DFT results

When the (11-20) surface plane of ordered MgS0.5Se0.5 (space group R3m, No. 160) (10.3 Å thick) is calculated with r2SCAN meta-GGA, the EA is 3.02 eV.

When PdSeO3 (space group P21/m) is calculated with rev-vdW-DF2, the electron band mass is 1.80 m_0.

When a neutral bismuth monovacancy (site 2 of 3) in Bi3SbSTe5 (space group P1, No. 1) (pure-element reservoirs, 30-atom supercell) is calculated with PET-OMat-S+D3(BJ) (machine-learned potential), the defect formation energy is 1.83 eV.

We ran DFT (PBEsol) on the (10-10) surface of w-BN (space group P63mc) (8.8 Å film) and found that its E_vac − E_VBM is 6.40 eV.

We ran PET-MAD-S 1.6+D3(BJ) (machine-learned potential) on a sheet of Sn2SSe3 (space group Pc) (1 layer) and found that its heat of formation is -0.40 eV atom⁻¹.

When LiGaO2 (space group P41212, No. 92) is calculated with DFT-LDA (remark: doubtful), the harmonic mean of the directional hole effective masses is 4.456 m_0.

When the (010) surface of SnGeN2 (space group Ima2) (11.5 Å film) is calculated with DFT (PBE), the E_vac − E_VBM is 4.44 eV.

When In2Ga4N3As3 (space group P3m1, No. 156) is calculated with DFT (PBE), the density of states within about 0.4 eV of the Fermi energy is 0.130 states/eV per atom.

When cinnabar-type HgTe is calculated with DFT (PBE), the a-axis lattice constant is 4.740 Å and the c is 10.43 Å.

When a neutral Cu interstitial in Zn2HgSeTe2 (space group P3m1) (24-atom cell, from the pure elements) is calculated with PET-MAD-S 1.6 (machine-learned potential), the defect formation energy is 1.61 eV.

We ran DFT (PBEsol) on clausthalite (PbSe) and found that its volume is 28.3 Å³/atom. When PbSe (Fm-3m) is measured, the volume is 28.67 Å³/atom (298 K, diffraction).

When Be24HfMn (space group C2/m, No. 12) is calculated with MACE-MPA-0 (machine-learned potential), the Voigt–Reuss–Hill shear modulus is 112.3 GPa, the Young's modulus (Voigt–Reuss–Hill average) is 260.4 GPa and the Poisson's ratio (Voigt–Reuss–Hill average) is 0.159.

We ran PET-OMAD-S+D3(BJ) (machine-learned potential) on 4H-GaSe and found that its volume is 22.9 Å³/atom. When GaSe (P63mc) is measured, the volume is 24.41 Å³/atom (diffraction).

When MgZn5O6 (space group P31m, No. 157) is calculated with DFT (PBEsol), the compression modulus is 142 GPa.

We ran PW91 on the (11-20) surface plane of VSe (space group P63/mmc, No. 194) (5.5 Å thick) (remark: not the ground state) and found that its net magnetic moment μ is 0.27 Bohr magnetons per atom.

When a neutral niobium monovacancy (next to 4 C and 2 N) in Hf4Nb2C3N3 (space group Pm, No. 6) (24-atom supercell) is calculated with DFT (PBEsol), the mean outward NN displacement Δr around the defect is 0.068 Å and the maximum host-atom displacement Δr_max is 0.098 Å.

When TaSn3Se8 (space group C2/m, No. 12) is calculated with rev-vdW-DF2 (remark: doubtful), the density of states within about 0.4 eV of the Fermi energy is 0.330 states/eV per atom.

We ran optB86b-vdW on Tl4SeS3 (space group Fmm2) (remark: doubtful: it includes the strain energy of another functional's geometry) and found that its heat of formation is -0.30 eV atom⁻¹.

When the (11-20) surface plane of Ti2PtNiGe2 (space group R3m, No. 160) (6.1 Å thick) is calculated with DFT (PBEsol), the specific surface energy is 2.24 J/m².

When the (11-20) surface plane of V2STe2 (space group P-6m2, No. 187) (5.6 Å thick) is calculated with DFT (PBEsol), the E_vac − EF is 5.04 eV.

When a neutral strontium monovacancy in SrSe (space group Fm-3m, No. 225) (32-atom supercell) is calculated with DFT-LDA, the mean outward NN displacement Δr around the defect is 0.074 Å and the maximum host-atom displacement Δr_max is 0.074 Å.

When oxygen replacing nitrogen (site 3 of 4) in InGa4AlN6 (space group Cm, No. 8) (1 out of 18) is calculated with DFT (PBE), the a-axis lattice constant is 5.668 Å, the lattice constant b is 9.802 Å, the c is 5.319 Å, the average distance from the dopant site to its 4 nearest neighbors is 2.056 Å and the per-atom volume change ΔV/V0 is 0.940 %.

When arsenic replacing sulfur (next to 3 Hf) in HfSnS4 (space group P-3m1, No. 164) (1 out of 16) is calculated with PBE0, the calculated max. energy gap near EF is 0.869 eV and the calculated energy separation between the highest filled and lowest empty states is 0.000 eV.

We ran GFN1-xTB (tight binding) on neutral antisite selenium on the sulfur sublattice (site 2 of 3) in ordered ZrS1.5Se0.5 (space group P3m1, No. 156) (24-atom supercell) (remark: doubtful: it relaxed to a cell whose proportions differ from the given one's by over 8%) and found that its density of states within about 0.4 eV of the Fermi energy is 0.589 states/eV per atom.